Q: What does DFT (r2SCAN) give for Ca4O6Pd (R-3c)?
A: The formation energy is -2.54 eV per atom.

Task: estimate the DFT (r2SCAN) result for iron germanide (C2/m).
Answer: formation energy 0.03 eV per atom

Task: estimate the DFT (r2SCAN) result for Ag7Al8S16Tl (P1) (no spin).
Answer: formation energy -0.90 eV per atom

Q: What does DFT (r2SCAN) give for O12Te3W (P-1)?
A: The formation energy is -1.26 eV per atom.

Task: estimate the DFT (r2SCAN) result for AlAuCd2S4 (I-42m).
Answer: formation energy -0.77 eV per atom

Q: What does r2SCANh give for NbSi15B8P8 (C2)?
A: The formation energy is -0.14 eV per atom.

Task: estimate the r2SCAN+rVV10 result for BiLa8Sn5 (I-4).
Answer: formation energy -0.98 eV per atom

Task: estimate the r2SCAN+rVV10 result for AgCd2InS2Se2 (Cm).
Answer: formation energy -0.61 eV per atom

Task: estimate the r2SCANh result for Ca7O48Pd8SnTe8 (P-1).
Answer: formation energy -1.43 eV per atom

Q: What does DFT-PBEsol give for TiW7 (Im-3m)?
A: The formation energy is -0.07 eV per atom.

Q: What does DFT-PBEsol give for Ni4SnZr (F-43m)?
A: The formation energy is -0.42 eV per atom.

Task: estimate the DFT (r2SCAN) result for Ir2La4Mg3 (P2/m).
Answer: formation energy -0.47 eV per atom

Task: estimate the DFT (r2SCAN) result for AsGe16P32Zn15 (I-4) (no spin).
Answer: formation energy -0.23 eV per atom

Task: estimate the DFT (r2SCAN) result for Ca2AgGe2 (C2/m).
Answer: formation energy -0.61 eV per atom

Task: estimate the HSE06+D3 result for HfSe3 (P21/m).
Answer: formation energy -1.21 eV per atom

In experiments on SrF2 (Fm-3m), the formation enthalpy is -1217 kJ/mol (298 K, experimental value from the JANAF tables).
Q: What does r2SCAN0 give for strontiofluorite (strontium fluoride)?
A: The formation energy is -4.32 eV per atom.

Task: estimate the hybrid DFT (HSE06) result for Cs4Mo3O20U3 (P1).
Answer: formation energy -2.62 eV per atom

Q: What does DFT-PBEsol give for Ta2VC2 (R-3m)?
A: The formation energy is -0.60 eV per atom.

Q: What does r2SCAN+U give for CoMg2O8Ta2 (C2/c)?
A: The formation energy is -2.87 eV per atom.

Q: What does r2SCAN+rVV10 give for GaSeSi (R-3m)?
A: The formation energy is -0.45 eV per atom.

Task: estimate the hybrid DFT (HSE06) result for Cu8Ti15IrO40 (P1).
Answer: formation energy -2.40 eV per atom

In experiments on Ta2C (P-3m1), the formation enthalpy is -47.2 kcal/mol (298 K).
Q: What does DFT (r2SCAN) give for Ta2C (R-3m)?
A: The formation energy is -0.53 eV per atom.

Q: What does hybrid DFT (HSE06) give for Ho12S28Si5 (P1)?
A: The formation energy is -1.77 eV per atom.

Q: What does r2SCANh give for BaBiIn (P3m1)?
A: The formation energy is -0.80 eV per atom.